Simulation summary

At the DFT-r2SCAN level, EuMgSi in P-62m shows a volume of 23.7 Å³/atom.

According to DFT-r2SCAN, Sc3ZnB4 in Pmmm has a volume of 12.1 Å³/atom.

At the DFT-r2SCAN level, ZnVS2 in R-3m shows a volume of 16.2 Å³/atom.

At the HSEsol level, MgCd2WO6 in R3 shows a volume of 11.3 Å³/atom.

At the DFT-PBE level, Ta2V3B10 in P6/mmm shows a volume of 8.4 Å³/atom.

According to r2SCAN+D4, W2TeSeS2 in Pm has a volume of 20.6 Å³/atom.

According to r2SCAN+D4, SbPO3F2 in P1 has a volume of 14.8 Å³/atom.

According to DFT-r2SCAN, LaRh3Ge2 in P6/mmm (no spin) has a volume of 17.5 Å³/atom.

According to r2SCAN+rVV10, Rb3Mn2As2Cl in Cmcm has a volume of 29.8 Å³/atom.

According to DFT-r2SCAN, Ni4Hf4S11 in P-3m1 has a volume of 20.4 Å³/atom.

At the r2SCAN+rVV10 level, BaZnS2 in P3m1 shows a volume of 26.4 Å³/atom.

At the DFT-PBE level, BaVIr5P2 in P4/mmm shows a volume of 17.3 Å³/atom.

According to DFT-PBE, B4CN4 in Cm has a volume of 11.8 Å³/atom.

At the r2SCAN+rVV10 level, Na4P2S6 in C2/m shows a volume of 22.1 Å³/atom.

At the DFT-r2SCAN level, LuFe5Al7 in Imm2 shows a volume of 14.3 Å³/atom.

At the r2SCAN+rVV10 level, TlY3Se5 in P21/m shows a volume of 30.5 Å³/atom.

According to rev-vdW-DF2, Cs2Se in Cmce has a volume of 47.7 Å³/atom.

According to DFT-r2SCAN, Ca2BN2F in Pnma has a volume of 13.8 Å³/atom. Experiment gives it a volume of 13.91 Å³/atom (diffraction).

At the DFT-r2SCAN level, Ba3Fe3O8 in P-3m1 shows a volume of 14.9 Å³/atom.

According to r2SCAN+D4, SbNH3Cl7 in P1 has a volume of 20.6 Å³/atom.

At the DFT-r2SCAN level, V3TeCl4 in Cm shows a volume of 23.3 Å³/atom.

According to r2SCAN+D4, Zr3Te2 in I4/mmm has a volume of 26.0 Å³/atom.

At the DFT-r2SCAN level, SrNi3Pd2Sb3 in Cmcm shows a volume of 19.2 Å³/atom.

According to r2SCAN+U, Ac2NiMnO6 in R-3 has a volume of 12.2 Å³/atom.

At the r2SCAN+D4 level, GaSeI in Pca21 shows a volume of 32.6 Å³/atom.

According to DFT-PBE, β-LiAl in Fd-3m has a volume of 16.1 Å³/atom.

At the DFT-r2SCAN level, KPrS2 in R-3m shows a volume of 28.4 Å³/atom. Measurements on KPrS2 (R-3m) find a volume of 27.77 Å³/atom (302 K, diffraction).

According to DFT-r2SCAN, NiTe3 in P-3m1 (NM calculation) has a volume of 24.7 Å³/atom.

At the DFT-PBE level, AgTiF6 in P-1 shows a volume of 15.9 Å³/atom. Experimentally, it has a volume of 14.10 Å³/atom (diffraction).

At the r2SCAN+rVV10 level, NaAgBi in P-6m2 shows a volume of 24.5 Å³/atom.

According to r2SCAN+D4, NO2 in P63mc has a volume of 12.9 Å³/atom. Experimentally, NO2 (P21/c) has a volume of 13.54 Å³/atom (228 K, diffraction).

According to DFT-r2SCAN, La3Pd4Ga7 in Immm has a volume of 19.5 Å³/atom.